Simulation summary

TaNbO5 (Cm, #8) by r²SCAN → computed maximum gap around the Fermi energy 3.265 eV, computed energy gap between occupied and unoccupied states 3.265 eV
6H-carborundum, neutral antisite C on the Si sublattice (CSi) (site 1 of 3), periodic cell with 48 atoms by GGA-PBEsol → average displacement of first-nearest-neighbor atoms away from the defect site -0.193 Å, maximum displacement of a host atom from its unrelaxed position 0.227 Å
In4As3P (P-43m, #215) by PBE+D3(BJ) → formation energy referenced to the F-43m phases of InP and InAs 4.751 meV atom⁻¹
NbCoTe2 (P2_1/c, #14), freestanding sheet, 1-layer by PBE+D3(BJ) → work function Φ 4.35 eV
Ga3P2As(11-20) (P3m1, #156), thickness t = 5.8 Å by GGA-PBEsol → computed electronic band gap 0.25 eV
AlCu(10-11) (R-3m, #166), thickness t = 7.2 Å by GGA-PBE → surface energy γ 0.92 J/m^2
rutile germanium(IV) oxide (P4_2/mnm, #136), neutral F interstitial (F_i), periodic cell with 24 atoms by HSE06@PBE → computed maximum gap around the Fermi energy 3.073 eV, computed energy gap between occupied and unoccupied states 3.073 eV, total spin magnetic moment of the cell 1 μ_B, largest atomic spin magnetic moment 0.399 μ_B; vs experimental value: undoped GeO2 (rutile, P42/mnm): band gap = 4.6 eV
3R-moly disulfide (R3m, #160), freestanding sheet, 1-layer by HSE06@PBE → computed minimum direct energy gap 2.301 eV
SiCO4(010) (Cc, #9), thickness t = 7.8 Å by PBE0@PBE → computed minimum direct energy gap 8.538 eV
orthorhombic sodium borofluoride(001), thickness t = 3.5 Å by GLLB-SC → computed electronic band gap 15.52 eV
Pt2GeSi (Pmma), (100) surface, 7.5 Å film by GGA-PBE → mean nearest-neighbour distance 2.473 Å, film thickness t from the outermost nuclear positions 5.283 Å, minimum nearest-neighbour distance 2.466 Å
Mg2SiGeO6 (Cm, #8) by SevenNet-0 (machine-learned potential) → S-wave velocity of the polycrystalline material 4.157 km s⁻¹, Debye temperature from elastic constants 620.1 K
GaBP2 (P-4m2) by GGA-PBEsol → computed electronic band gap 0.23 eV
Ta2Hf2CN3 (P-6m2, #187), Zr dopant on a Hf site (ZrHf), 1 out of 8 by DFT-LDA (remark: doubtful: it includes the strain energy of another functional's geometry) → ΔE_sub 0.02 eV
Zn2SnGeO6 (R3) by GGA-PBE → average high-frequency dielectric constant 4.714, n_avg (long-wavelength limit, mean over directions) 2.171
FeCoTe2(100) (Imm2, #44), thickness t = 3.9 Å by RPBE (remark: doubtful) → density of states within about 0.2 eV of the Fermi energy 0.968 states/eV per atom, DOS spin polarization near E_F -10.35 %, largest atomic spin magnetic moment 2.434 μ_B
BaLaGaO4 (P212121), Al substituting for Ga, 1 in 4 by GGA-PBE → ΔE_sub -2.82 eV
ZrCo2 (Fd-3m, #227) by SCAN → density of states within about 0.4 eV of the Fermi energy 1.183 states/eV per atom
GaAlN2 (P3m1, #156), neutral vacancy on the Ga sublattice (VGa) (site 1 of 2), 32-atom host supercell, chemical potentials taken from the elemental phases by SevenNet-l3i5+D3(BJ) (machine-learned potential) → formation energy 7.63 eV
BaCaNb2O6 (P4/mmm) by GGA-PBE → density of states within about 0.4 eV of the Fermi energy 0.247 states/eV per atom
Cu2Sb-type MnAlGe (P4/nmm), (100) surface, 9.6 Å film by GGA-PBE → net magnetization 0.75 μ_B/atom
sulvanite-type copper vanadium selenide by GGA-PBE → highest Γ-point phonon frequency of the simulation cell 335.7 1/cm
wurtzite CdS (P63mc), Br substituting for S, 1 in 18 by PET-OMat-S+D3(BJ) (machine-learned potential) → ΔE_sub 0.21 eV
HgIn (R-3m, #166) by PET-OMat-S (machine-learned potential) → V/N 27.0 Å³/atom; vs experimental value: volume = 24.12 Å³/atom (diffraction)
vanadium aluminium carbide MAX phase (P6_3/mmc, #194), P dopant on a C site (P_C), 1 out of 8 by r2SCAN+D3(BJ)-ATM → density of states within about 0.4 eV of the Fermi energy 0.579 states/eV per atom
ilmenite-type lithium metaniobate(0001), thickness t = 18.9 Å by HSE06@PBE → computed minimum direct energy gap 5.920 eV; vs experimental value: bulk LiNbO3 (R3c): smallest direct gap = 4.0 eV (single crystal, 298 K, direct transition)
CoCu (P-6m2, #187) by GGA-PBE (remark: without LO-TO splitting) → highest Γ-point phonon frequency 260 1/cm
ScVAlAs (Pmn21), (100) surface, 7.5 Å film by GGA-PBE → work function Φ 3.75 eV
zinc-blende gallium(III) antimonide, neutral vacancy on the Ga sublattice (VGa), periodic cell with 32 atoms by r²SCAN → average displacement of first-nearest-neighbor atoms away from the defect site -0.333 Å, maximum displacement of a host atom from its unrelaxed position 0.333 Å
marcasite-type ruthenium diphosphide(100) (Pnnm, #58), thickness t = 12.8 Å by r²SCAN (remark: doubtful: it includes the strain energy of another functional's geometry) → surface energy γ 2.63 J/m^2
Zr2CN (P-3m1, #164), neutral vacancy on the Zr sublattice (VZr) (next to 3 C and 3 N), 36-atom host supercell, chemical potentials taken from the elemental phases by DFT-LDA (remark: doubtful: it includes the strain energy of another functional's geometry) → formation energy 6.90 eV
MnFe2(0001) (P-3m1, #164), thickness t = 4.8 Å by GGA-PBEsol → net magnetization 1.52 μ_B/atom